formula	space group	case	method	V/N [Å³/atom]	lab value
WSO6	P6/mmm	-	PET-OMat-S (machine-learned potential)	13.2	-
PbHfO2S	P4/mmm	at 6 GPa	LDA	15.9	-
hexagonal VWN₂	No. 187	-	PBE	9.5	-
rhombohedral PbBr₂	No. 166	starting from R-3m structure 2	LDA	32.2	PbBr2 (Pnma): volume 30.34 Å³/atom (diffraction)
tetragonal Pt₈Al₂Te	No. 123	-	SevenNet-0 (machine-learned potential)	16.7	-
rhombohedral NiAgAl₂	No. 160	+1.5% biaxial strain parallel to (0001)	MACE-MPA-0 (machine-learned potential)	15.3	-
trigonal Sn₂GeTe₃	No. 164	-	PBEsol	29.3	-
tetragonal LiLaTa₂O₇	No. 119	-	r2SCAN	13.5	-
RhPtCd4	I4/mmm	-	MACE-MPA-0 (machine-learned potential)	22.4	-
face-centered tetragonal In	-	-	PBE	27.5	volume 26.02 Å³/atom (diffraction)
orthorhombic Hf₂NbN₃	No. 65	-	r2SCAN	11.3	-
hexagonal Na3Sb	P63/mmc	+3% uniaxial strain along [1-100]	vdW-DF-cx	30.5	unstrained Na3Sb (P63/mmc): volume 29.48 Å³/atom (diffraction)
orthorhombic ordered Ge₀.₅Si₀.₅O₂	No. 69	at p = 6 GPa	PBE	19.1	-
rhombohedral SiC	No. 166	uniaxial strain ε = -1.6% along [11-20]	AM05	10.9	unstrained SiC (R3m): volume 10.36 Å³/atom (diffraction)
trigonal HgAl₂SiO₆	No. 164	-	MACE-MPA-0+D3(BJ) (machine-learned potential)	11.0	-
trigonal MoFeP₂	No. 164	-	PBE	13.2	-
monoclinic CoNiO₂	No. 10	+1.6% biaxial strain parallel to (100)	PET-OMat-S (machine-learned potential)	9.8	-
InBi	P4/nmm	+1.2% uniaxial strain along [001]	PET-OMat-S (machine-learned potential)	31.5	unstrained InBi (P4/nmm): volume 29.88 Å³/atom (diffraction)
orthorhombic FeCo₉	No. 38	uniaxial strain ε = -1% along [010]	PET-OMat-S (machine-learned potential)	10.7	-
orthorhombic Pb₂Zn₃SeTe₄	No. 44	-	revPBE+D3	33.8	-
trigonal ordered Sn₀.₃₇₅Ge₀.₆₂₅	No. 156	uniaxial strain ε = +1% along [1-100]	GFN1-xTB (tight binding)	27.4	-
cubic ordered Sn₀.₅Ge₀.₅Te	No. 227	-	PBEsol	28.4	-
BaTiO3	I4/m	+1% biaxial strain in the (001) plane	r2SCAN	15.5	unstrained BaTiO3 (R3m): volume 12.85 Å³/atom (diffraction)
orthorhombic ordered Ba₀.₅Sr₀.₅TiO₃	No. 38	-2.4% biaxial strain parallel to (001)	PBEsol	11.8	-
ZrNb5N6	R32	at 1.5 GPa	PBE	11.0	-
wurtzite GaAs	-	-	GFN1-xTB (tight binding)	24.1	GaAs (F-43m): volume 22.59 Å³/atom (diffraction)
BaClI	F-43m	-	PBE+D3	40.9	-
tetragonal ZrGeO₄	No. 119	-	LDA	12.2	ZrGeO4 (I41/a): volume 10.41 Å³/atom (diffraction)
monoclinic ordered PbCdS₁.₇₅Se₀.₂₅	No. 8	uniaxial strain ε = +2.4% along [001]	PET-MAD-S 1.6 (machine-learned potential)	29.4	-
monoclinic Na₆SiWO₈	No. 3	+1% biaxial strain parallel to (100)	PET-OMAD-S (machine-learned potential)	12.0	-
Li2Mn3AlO8	P2/c	-	PBE+U	10.1	-
monoclinic InBN₂	No. 8	uniaxial strain ε = +1% along [010]	r2SCAN	11.4	-